{"formula": "rutile-type SiO2", "case": "+2.25% shear strain between [110] and [001]", "xc": "HSE06@PBE", "computed bandgap [eV]": 7.51, "experiment": "unstrained SiO2 (P42/mnm): optical gap 8.75 eV (single crystal, 290 K, optical absorption threshold)"}
{"formula": "CrNbS2Se2", "sg": "P3m1", "xc": "rev-vdW-DF2", "density of states N(E) averaged over approximately EF ± 0.2 eV [states/eV per atom]": 0.537}
{"formula": "Sc2GaAlO6", "sg": "P-6m2", "case": "-2.4% biaxial strain in the (0001) plane", "xc": "r2SCAN", "mean atomic volume [Å³ per atom]": 10.5}
{"formula": "rock-salt VC", "case": "at 3 GPa", "xc": "MACE-MPA-0 (machine-learned potential)", "mean atomic volume [Å³ per atom]": 8.9, "experiment": "VC (Fm-3m) at ambient pressure: volume 9.14 Å³/atom (diffraction)"}
{"formula": "ZnSnO3", "sg": "R3c", "case": "-3.6% biaxial strain in the (0001) plane", "xc": "TASK", "electron band mass [m_e]": 0.26}
{"formula": "Sn2HfZrO6", "sg": "R3m", "xc": "SevenNet-0 (machine-learned potential)", "Voigt–Reuss–Hill shear modulus [GPa]": 38.19, "VRH-averaged elastic modulus E [GPa]": 101.0, "second-order elastic constant C11 [GPa]": 185.1, "second-order elastic constant C12 [GPa]": 94.08, "second-order elastic constant C13 [GPa]": 51.66, "second-order elastic constant C33 [GPa]": 121.1}
{"formula": "PbCdS2", "sg": "P3m1", "case": "at 0.5 GPa", "xc": "PBE", "electron band mass [m_e]": 0.42}
{"formula": "CoZn", "sg": "P-6m2", "case": "+2.25% biaxial strain in the (0001) plane, other dimensions held", "xc": "PBE", "computed bandgap [eV]": 0.00}
{"formula": "Cs2PNO6", "sg": "Pm", "xc": "SevenNet-0 (machine-learned potential)", "mean atomic volume [Å³ per atom]": 23.4}
{"formula": "Bi2SbTe2S", "sg": "P-3m1", "xc": "PBE", "density of states N(E) averaged over approximately EF ± 0.2 eV [states/eV per atom]": 0.594}
{"formula": "tetragonal PbTiO3", "xc": "GW (G0W0@PBE)", "computed bandgap [eV]": 3.22}
{"formula": "CdNi2O4", "sg": "I41/amd", "xc": "BLYP", "remark": "doubtful: it includes the strain energy of another functional's geometry", "E_f [eV atom⁻¹]": -1.04}